Computed values

The (22-1) surface of MnSiO3 (space group C2/c) was studied in r2SCAN+U (remark: perhaps lowered by a distortion), where its γ_surf equals 1.14 J/m².
wolframite-type InTaO4 was studied in GLLB-SC, where its computed GLLB-SC direct–fundamental gap difference equals 0.12 eV.
Li2PtF6 (space group P4_2/mnm) was studied in r2SCAN+rVV10, where its average volume per atom equals 10.6 Å^3/atom. Experiment gives it a volume of 10.93 Å³/atom (150 K, diffraction).
ErCu2ScTe4 (space group P2/m) was studied in DFT-HSE06 (remark: 4f levels left out), where its computed minimum vertical gap between the valence and conduction bands equals 1.13 eV and its computed band gap with SOC equals 0.49 eV.